First-principles data

We ran SOGGA on MgNiO2 in P4/mmm, no. 123 (remark: doubtful) and found that its formation energy is -1.7 eV/atom.

We ran r²SCAN on 2H-AlCuO2 in P63/mmc, no. 194 (+0.8% biaxial strain in the (10-10) plane) and found that its lowest optical phonon at the zone centre (negative if imaginary) is 80.76 cm⁻¹.

When CaCsH6Ir in F-43m, no. 216 is calculated with LDA (remark: doubtful), the hole mass (harmonic mean over directions) is 7.550 m_e.

We ran PBEsol on IrLaSr in Cmcm, no. 63 (on the lattice of SrLaCo) and found that its mean distance to the nearest neighbour is 2.975 Å and its mean distance from the Ir site to its 2 nearest neighbours is 2.818 Å.

We ran LDA on InRhRuTi in F-43m, no. 216 and found that its calculated band gap is 0.0 eV.

When Cu3LiTe4Ti in P-43m, no. 215 (+3% biaxial strain in the (111) plane) is calculated with r²SCAN, the volume is 26 Å³/atom.

When As2Pd2Y in P-3m1, no. 164 is calculated with HSE06, the formation energy is -0.9 eV/atom.

We ran PET-OMAD-S (machine-learned potential) on Ta8Al in I4/mmm (+1% biaxial strain in the (001) plane) and found that its volume is 18 Å³/atom.

We ran r²SCAN on Ga4Al2Sb5As in C222 (remark: doubtful: the cell and its end members may not have kept one structure) and found that its energy of mixing from Ga2AlSb3 and Ga2AlAs3 in the F222 structure is 15.18 meV/atom.

When N3ScZr2 in P-3m1, no. 164 is calculated with SOGGA, the density of states within about 0.2 eV of the Fermi level is 0.260 states/eV per atom.

When BiTeI in P3m1 is calculated with AFQMC, the cohesive energy is 2.516 eV/atom.

When Hf2SSe2Te in P3m1, no. 156 is calculated with r²SCAN+rVV10, the lowest optical phonon at the zone centre (negative if imaginary) is 17.76 cm⁻¹.

When AgAu3 in Pmm2, no. 25 (at 3 GPa) is calculated with HSE06, the lowest optical phonon at the zone centre (negative if imaginary) is 49.04 cm⁻¹.

When Ca3Ir6Lu2Y in Cmmm, no. 65 is calculated with vdW-DF-cx, the density of states within about 0.4 eV of the Fermi level is 0.421 states/eV per atom.

We ran r²SCAN on YAgS2 in Pmm2 and found that its density is 5.134 g/cm³, its mean distance to the nearest neighbour is 2.643 Å, its lattice constant a is 4.020 Å, its lattice constant b is 5.297 Å, its lattice constant c is 3.963 Å and its mean distance from the S site to its first shell of neighbours is 2.730 Å.

We ran r²SCAN on CaHIO in P63mc, no. 186 (at 1.5 GPa) and found that its lattice constant a is 4.006 Å, its lattice constant c is 11.03 Å, its density is 3.987 g/cm³, its mean distance to the nearest neighbour is 1.809 Å and its mean distance from the Ca site to its 3 nearest neighbours is 2.377 Å.

We ran PBEsol on B2NiY in Amm2, no. 38 and found that its volume is 13 Å³/atom.

We ran r²SCAN on lonsdaleite (C) and found that its density is 3.526 g/cm³, its mean distance to the nearest neighbour is 1.537 Å, its lattice constant a is 2.503 Å, its lattice constant c is 4.169 Å and its mean distance from the C site to its 4 nearest neighbours is 1.543 Å. In the lab, it shows a = 2.49, c = 4.144 Å (diffraction). In the lab, C (phase not stated) shows a density of 3.5 g/cm³ (293 K, higher of two allotrope values).

When Ba2ZrMnO6 in Fm-3m is calculated with HISS (remark: not the ground state), the calculated band gap is 3.8 eV.

When AgBiSr in I41md, no. 109 (at 2 GPa) is calculated with MACE-MPA-0 (machine-learned potential), the volume is 30 Å³/atom. Experiment gives AgBiSr (P63/mmc) at ambient pressure a volume of 29.10 Å³/atom (diffraction).

We ran AM05 on CuAuSn in I4mm and found that its volume is 17 Å³/atom.

When Hf3O2S2Zr in P3m1, no. 156 is calculated with r²SCAN, the density is 10.48 g/cm³, the mean distance to the nearest neighbour is 2.398 Å, the lattice constant a is 3.177 Å, the lattice constant c is 13.10 Å and the mean distance from the O site to its 6 nearest neighbours is 2.349 Å.

When CuInO3SeSr2 in P4/nmm, no. 129 (on the lattice of Sr2CuInO3S) is calculated with HISS+SOC, the calculated band gap is 2.5 eV. When unstrained CuInO3SeSr2 (P4/nmm) is measured, the band gap is 1.88 eV (powder, diffuse reflectance).

When Ag2GaSe4Y in I-4, no. 82 is calculated with r²SCAN, the hole mass (harmonic mean over directions) is 1.850 m_e.

When Hf2Mo2V in R-3m, no. 166 (+1.2% uniaxial strain along [11-20]) is calculated with r²SCAN+rVV10, the density of states within about 0.2 eV of the Fermi level is 1.024 states/eV per atom.

When TaN in P-62m (at 4 GPa) is calculated with HSE06, the volume is 11 Å³/atom. In the lab, TaN (P-62m) at ambient pressure shows a volume of 11.34 Å³/atom (diffraction).

When GeMo2 in P4/nmm, no. 129 (on the lattice of Ti2Ge) is calculated with vdW-DF2, the density of states within about 0.2 eV of the Fermi level is 0.929 states/eV per atom.

We ran PET-MAD-S 1.6 (machine-learned potential) on SSiTe in I212121, no. 24 and found that its formation energy is -0.4 eV/atom.

We ran mTASK on HgO6Si2Zn in R3, no. 146 and found that its electron effective mass is 0.36 m_e.

We ran PBEsol on Al2BInN4 in P-42m, no. 111 (at 2.5 GPa) and found that its lowest optical phonon at the zone centre (negative if imaginary) is 206.6 cm⁻¹, its mean lattice thermal conductivity at 300 K is 53.68 W/(m K), its lattice thermal conductivity across the c axis at 300 K is 56.53 W/(m K), its lattice thermal conductivity along the c axis at 300 K is 47.98 W/(m K) and its mean lattice thermal conductivity at 300 K with a single isotope of each element is 54.20 W/(m K).

When BrClCs2F4 in P2/m, no. 10 is calculated with r²SCAN, the electron effective mass is 3.17 m_e.

We ran HSE06 on AsISr2 in R-3m, no. 166 (+3% uniaxial strain along [1-100], other dimensions held) and found that its mean distance to the nearest neighbour is 3.224 Å, its shortest distance from I to its first shell of neighbours is 3.593 Å and its longest distance from I to its first shell of neighbours is 3.650 Å.